Simulation summary

At the DFT (PBE) level, orthorhombic Sr<sub>2</sub>BiTaO<sub>6</sub> (strontium bismuth tantalum oxide) (Pmm2, no. 25) shows an electron effective mass m* of 2.15 m0.
At the DFT (PBE) level, SiGe7 (P-43m) (+2% biaxial strain in the (110) plane, other dimensions held) shows a calculated band gap of 0.00 eV.
According to DFT (LDA), trigonal LiBS<sub>2</sub> (lithium metathioborate) (P3m1, no. 156) (-2% axial strain in the [0001] direction) (remark: without LO-TO splitting) has a highest optical phonon frequency at Γ of 939 cm^-1.
At the MACE-MPA-0 (machine-learned potential) level, Ru3Co5Si8 (Cm) shows a shear modulus (VRH average) of 93.69 GPa and a Hill-averaged Young's modulus of 239.6 GPa.
At the MS2 level, In2AlP2As (P3m1) (on the lattice of Ga2AlP2As) shows a calculated band gap of 0.93 eV.
According to PET-OMAD-S+D3(BJ) (machine-learned potential), tetragonal FeGa<sub>3</sub> (iron trigallide) (P4<sub>2</sub>/mnm, no. 136) ((001)-plane biaxial strain: +2%, cell clamped out of plane) has a strain energy E<sub>s</sub> of 9.734 meV/atom and a half-trace of the in-plane stress tensor (compression negative) of 4.984 GPa.
According to DFT (r2SCAN), cubic Ba<sub>2</sub>OsGaO<sub>6</sub> (barium osmium gallium oxide) (Fm-3m, no. 225) (remark: not the ground state; doubtful) has a harmonic mean of the directional hole effective masses of 1.842 m0.
At the LAK level, B2 LuAu (Pm-3m) (+3% biaxial strain in the (001) plane) (remark: doubtful: the k-mesh, or the interpolation on it, may be too coarse) shows a DOS near E<sub>F</sub> (about ±0.2 eV) of 0.480 states/eV per atom.
At the DFT (PBE) level, monoclinic Hg<sub>8</sub>S<sub>2</sub>Se<sub>3</sub>Te<sub>3</sub> (Pm, no. 6) (remark: doubtful) shows an E<sub>f</sub> of -0.14 eV per atom.
According to PBE+D3(BJ), HgZnSbI (P3m1) has a volume of 33.3 A^3/atom.
According to DFT (PBEsol), trigonal Co<sub>2</sub>PdSi<sub>6</sub> (cobalt palladium silicide) (P-3m1, no. 164) has a density ρ of 5.333 g/cc, an average nearest-neighbour interatomic distance of 2.296 angstrom, a cell parameter a of 3.783 angstrom, a c lattice constant of 9.871 angstrom and an average distance from the Pd site to its 8 nearest neighbors of 2.493 angstrom.
At the PBE+D3(BJ) level, ReMo2WS8 (#44) (+2.4% biaxial strain in the (010) plane) shows a strain energy E<sub>s</sub> of 13.02 meV/atom and a half-trace of the in-plane stress tensor (compression negative) of 4.915 GPa.
According to PBE+U, Na5Ni9O16 (P2/m) has a volume of 10.4 A^3/atom.
According to MACE-MPA-0 (machine-learned potential), tetragonal CrTiN<sub>2</sub> (chromium titanium nitride) (P4/mmm, no. 123) (+1.2% axial strain in the [001] direction) has a volume of 8.9 A^3/atom.
According to MACE-MPA-0 (machine-learned potential), Ti3Ta3Al2C4 (P-3m1) (-0.8% biaxial strain in the (11-20) plane) has a volume of 12.8 A^3/atom.
According to DFT (LDA), orthorhombic intermetallic LiPbAlBi<sub>2</sub> (Pmmm, no. 47) has a density ρ of 7.309 g/cc, an average nearest-neighbour interatomic distance of 2.872 angstrom, a cell parameter a of 3.525 angstrom, a c lattice constant of 9.092 angstrom and an average distance from the Bi site to its 4 nearest neighbors of 2.877 angstrom.
According to DFT (PBEsol), FeMn (Pm-3m) has a volume of 10.7 A^3/atom.
According to PBE+D3(BJ), hexagonal SbNbAs2F2 (P-6m2, no. 187) has a density ρ of 6.327 g/cc, an average nearest-neighbour interatomic distance of 2.581 angstrom, a cell parameter a of 3.072 angstrom, a c lattice constant of 12.93 angstrom and an average distance from the F site to its 3 nearest neighbors of 2.434 angstrom.
At the GW (G0W0 from PBEsol) level, SrTiO3 (Amm2) (-2% biaxial strain in the (010) plane) shows a calculated band gap of 3.62 eV. Measurements on unstrained SrTiO3 (perovskite) find a band gap of 3.2 eV (indirect, approximate).
According to DFT (r2SCAN), orthorhombic YSc<sub>2</sub>In<sub>2</sub>N<sub>5</sub> (yttrium scandium indium nitride) (Imm2, no. 44) (+1% (001) biaxial strain) (remark: doubtful) has a harmonic mean of the directional hole effective masses of 0.441 m0.
At the MACE-MPA-0 (machine-learned potential) level, Ba2SrSn3O9 (Cmmm) shows a shear modulus (VRH average) of 82.65 GPa, a Hill-averaged Young's modulus of 205.8 GPa, a Poisson's ratio ν<sub>H</sub> in the Hill approximation of 0.245, an isotropic aggregate V<sub>P</sub> of 6.071 km s⁻¹, a shear sound speed (polycrystalline) of 3.529 km s⁻¹ and a Debye temperature (elastic) of 479.3 K.
According to PET-MAD-S 1.6 (machine-learned potential), γ-copper(I) bromide (F-43m, no. 216) (+2% (111) biaxial strain) has a volume of 22.9 A^3/atom. Measurements on unstrained CuBr (F-43m) find a volume of 23.09 Å³/atom (diffraction).
According to DFT (r2SCAN), perovskite thulium orthochromite (remark: 4f levels left out) has a calculated lowest unoccupied minus highest occupied band energy on the Brillouin-zone sampling grid (can exceed the band gap, 0 if smaller than 0.1 eV) of 2.46 eV.
According to DFT (PBEsol), B1 zirconium nitride has a DOS near E<sub>F</sub> (about ±0.2 eV) of 0.336 states/eV per atom and an average Fermi velocity of 10.14 10⁵ m/s.